First-principles data

crystal; symmetry; system; theory; remark; result; experiment
Y3Ir2AgIn3; P-62m; 8 GPa; optB88-vdW; -; electronic DOS in a window of about ±0.2 eV centered on the Fermi energy 0.641 states/eV per atom; -
USb; Pm-3m; -; GGA-PBEsol; -; "electronic DOS in a window of about ±0.2 eV centered on the Fermi energy 2.452 states/eV per atom; mean Fermi velocity ⟨vF⟩ 1.188 10⁵ m/s; electron spin polarization in an energy window around EF 82.26 %; modulus of rigidity (Hill average) 30.67 GPa; Young's modulus (Voigt–Reuss–Hill average) 82.98 GPa; maximum spin magnetic moment on a single atom 2.321 μ_B"; USb (Fm-3m): ordered moment = 2.8 μB (for U)
La3Ga; P4/mmm; -; r²SCAN; -; "electronic DOS in a window of about ±0.2 eV centered on the Fermi energy 1.324 states/eV per atom; mean Fermi velocity ⟨vF⟩ 3.200 10⁵ m/s; modulus of rigidity (Hill average) 12.45 GPa; Young's modulus (Voigt–Reuss–Hill average) 32.52 GPa; single-crystal elastic constant C11 50.33 GPa; single-crystal elastic constant C12 21.16 GPa"; -
V5Mn4Cu; P4/mmm; 9 GPa; AM05; -; electronic DOS in a window of about ±0.2 eV centered on the Fermi energy 0.554 states/eV per atom; -
Sc2InTe; R-3m; -; HSEsol; -; "electronic DOS in a window of about ±0.2 eV centered on the Fermi energy 0.373 states/eV per atom; mean Fermi velocity ⟨vF⟩ 5.522 10⁵ m/s; modulus of rigidity (Hill average) 31.66 GPa; Young's modulus (Voigt–Reuss–Hill average) 82.52 GPa; single-crystal elastic constant C11 104.8 GPa; single-crystal elastic constant C12 35.01 GPa"; -
Fe3Pd4; C2/m; -; HSE; -; "electronic DOS in a window of about ±0.2 eV centered on the Fermi energy 0.328 states/eV per atom; electron spin polarization in an energy window around EF -21.83 %; maximum spin magnetic moment on a single atom 3.467 μ_B"; -
TiZnMg2; P4/mmm; -; LDA (VWN); -; "electronic DOS in a window of about ±0.2 eV centered on the Fermi energy 0.873 states/eV per atom; mean Fermi velocity ⟨vF⟩ 3.122 10⁵ m/s"; -
SbSO; I4/mmm; -; MS2; -; electronic DOS in a window of about ±0.2 eV centered on the Fermi energy 0.075 states/eV per atom; -
Nb3W2Mo2; R-3m; -; GGA-PBEsol; -; electronic DOS in a window of about ±0.2 eV centered on the Fermi energy 0.512 states/eV per atom; -
Ag5Li3; P4/mmm; -; r2SCAN+D3(BJ); -; electronic DOS in a window of about ±0.2 eV centered on the Fermi energy 0.319 states/eV per atom; -
rutile molybdenum dioxide; P42/mnm; -; r²SCAN; -; "electronic DOS in a window of about ±0.2 eV centered on the Fermi energy 0.205 states/eV per atom; electron spin polarization in an energy window around EF 100 %; maximum spin magnetic moment on a single atom 1.364 μ_B"; -
ZrAg5; P4/mmm; -; PBEsol+SOC; -; electronic DOS in a window of about ±0.2 eV centered on the Fermi energy 0.486 states/eV per atom; -
HfZrI4Cl2; C2; -1% biaxial strain parallel to (001); LDA; doubtful; electronic DOS in a window of about ±0.2 eV centered on the Fermi energy 0.479 states/eV per atom; -
SrPdCu4; P-6m2; -1.5% biaxial strain parallel to (0001); BLYP; doubtful: the k-mesh, or the interpolation on it, may be too coarse; electronic DOS in a window of about ±0.2 eV centered on the Fermi energy 0.270 states/eV per atom; -
ZrTiCu; P4/nmm; -; GGA-PBEsol; -; electronic DOS in a window of about ±0.2 eV centered on the Fermi energy 0.674 states/eV per atom; -
RuPd3Ge4; Pm; +3% biaxial strain parallel to (001); revTPSS; -; electronic DOS in a window of about ±0.2 eV centered on the Fermi energy 0.424 states/eV per atom; -
C15 ZrCo2; Fd-3m; -; r²SCAN; -; electronic DOS in a window of about ±0.2 eV centered on the Fermi energy 1.209 states/eV per atom; -
Ru2Co2Cu; I4mm; -; rVV10; -; "electronic DOS in a window of about ±0.2 eV centered on the Fermi energy 1.281 states/eV per atom; electron spin polarization in an energy window around EF 7.06 %; maximum spin magnetic moment on a single atom 0.502 μ_B"; -
Ta2IrGe2; P4/mbm; -; GGA-PBEsol; -; electronic DOS in a window of about ±0.2 eV centered on the Fermi energy 0.790 states/eV per atom; -
Hf5Al; P-62m; in the unit cell of Ti5Al; LDA; -; electronic DOS in a window of about ±0.2 eV centered on the Fermi energy 0.593 states/eV per atom; -
CsCoS2; Immm; -; TASK; -; "electronic DOS in a window of about ±0.2 eV centered on the Fermi energy 0.230 states/eV per atom; electron spin polarization in an energy window around EF 29.91 %; maximum spin magnetic moment on a single atom 2.627 μ_B"; -
SnSiC2; R3m; in the unit cell of GeSiC2; r2SCAN+rVV10; -; electronic DOS in a window of about ±0.2 eV centered on the Fermi energy 0.100 states/eV per atom; -
NbMn2Ga; Fm-3m; in the unit cell of MoMn2Ga; BEEF-vdW; -; "electronic DOS in a window of about ±0.2 eV centered on the Fermi energy 0.851 states/eV per atom; mean Fermi velocity ⟨vF⟩ 1.958 10⁵ m/s; electron spin polarization in an energy window around EF -92.36 %; maximum spin magnetic moment on a single atom 1.276 μ_B"; -
La4ZnAg5; Amm2; -; HISS; -; electronic DOS in a window of about ±0.2 eV centered on the Fermi energy 0.609 states/eV per atom; -
In4BaAs2; R-3m; in the unit cell of Li4BaAs2; r²SCAN; -; electronic DOS in a window of about ±0.2 eV centered on the Fermi energy 0.592 states/eV per atom; -
Sn4SSe2Te; P4/mmm; in the unit cell of Ge4SSe2Te; r²SCAN; doubtful; electronic DOS in a window of about ±0.2 eV centered on the Fermi energy 0.106 states/eV per atom; -
Hf6CoSe2; P-62m; +2.4% uniaxial strain parallel to [1-100]; r²SCAN; -; "electronic DOS in a window of about ±0.2 eV centered on the Fermi energy 0.488 states/eV per atom; strain energy 5.155 meV per atom; uniaxial stress (tension positive) 3.774 GPa"; -
SrCd5Bi4; P-3m1; -1% uniaxial strain parallel to [11-20]; r²SCAN; -; "electronic DOS in a window of about ±0.2 eV centered on the Fermi energy 0.229 states/eV per atom; strain energy 0.330 meV per atom; uniaxial stress (tension positive) -0.315 GPa"; -
Ca6Cd2N; Fm-3m; +1% biaxial strain parallel to (111); r2SCAN+SOC; -; electronic DOS in a window of about ±0.2 eV centered on the Fermi energy 0.711 states/eV per atom; -
V3Ir2; P4/mmm; -; GGA-PBEsol; -; electronic DOS in a window of about ±0.2 eV centered on the Fermi energy 0.978 states/eV per atom; -
MgLa3Fe; Pm-3m; -; rSCAN; -; electronic DOS in a window of about ±0.2 eV centered on the Fermi energy 1.040 states/eV per atom; -
SnZn4Se4Te; R3m; -; rev-vdW-DF2; -; electronic DOS in a window of about ±0.2 eV centered on the Fermi energy 0.138 states/eV per atom; -